DFT results

compound & space group & case & method & result & experiment \\
\hline
RbVCl$_3$ & P6$_3$/mmc, No. 194 & - & r2SCAN meta-GGA & lowest zone-centre optic mode frequency (negative when imaginary) 23.79 cm^-1 & - \\
ordered CsBr$_{0.5}$I$_{0.5}$ & P4/mmm, No. 123 & - & DFT (PBE) & lowest zone-centre optic mode frequency (negative when imaginary) 29.53 cm^-1; average ε$_∞$ 3.087 & - \\
wurtzite AlAs & P6$_3$mc, No. 186 & - & DFT (PBEsol) & lowest zone-centre optic mode frequency (negative when imaginary) 67.12 cm^-1; average ε$_∞$ 9.542 & AlAs (F-43m): electronic permittivity 8.16 \\
Sr$_3$SiSe & P3m1, No. 156 & at 1 GPa & PET-OMat-S (machine-learned potential) & lowest zone-centre optic mode frequency (negative when imaginary) 48.71 cm^-1 & - \\
Cd2HgTe3 & I-4m2 & -2.4% biaxial strain in the (001) plane, other dimensions held & r2SCAN meta-GGA & lowest zone-centre optic mode frequency (negative when imaginary) 19.44 cm^-1 & - \\
PbO & - & isolated sheet & SevenNet-0+D3(BJ) (machine-learned potential) & lowest zone-centre optic mode frequency (negative when imaginary) 40.27 cm^-1 & - \\
ZrSi3C4 & P3m1 & - & GFN1-xTB (tight binding) & lowest zone-centre optic mode frequency (negative when imaginary) 63.86 cm^-1 & - \\
ordered In$_{0.25}$Ga$_{0.75}$Sb & R3m, No. 160 & at 2 GPa & PET-OMat-S (machine-learned potential) & lowest zone-centre optic mode frequency (negative when imaginary) 27.63 cm^-1 & - \\
ordered Sc$_{0.5}$Al$_{0.5}$YN$_2$ & Cmmm, No. 65 & - & r2SCAN meta-GGA & lowest zone-centre optic mode frequency (negative when imaginary) -215.2 cm^-1 & - \\
Fe$_{11}$Ni & P$\bar{6}$m2, No. 187 & - & PET-OMat-S (machine-learned potential) & lowest zone-centre optic mode frequency (negative when imaginary) 47.75 cm^-1 & - \\
SnGeSiN$_4$ & Pm, No. 6 & - & PET-OMAD-S+D3(BJ) (machine-learned potential) & lowest zone-centre optic mode frequency (negative when imaginary) -37.67 cm^-1 & - \\
LuGaO$_3$ & P6$_3$/mmc, No. 194 & -3.6% uniaxial strain along [1-100], other dimensions held & MACE-MPA-0+D3(BJ) (machine-learned potential) & lowest zone-centre optic mode frequency (negative when imaginary) 73.94 cm^-1 & - \\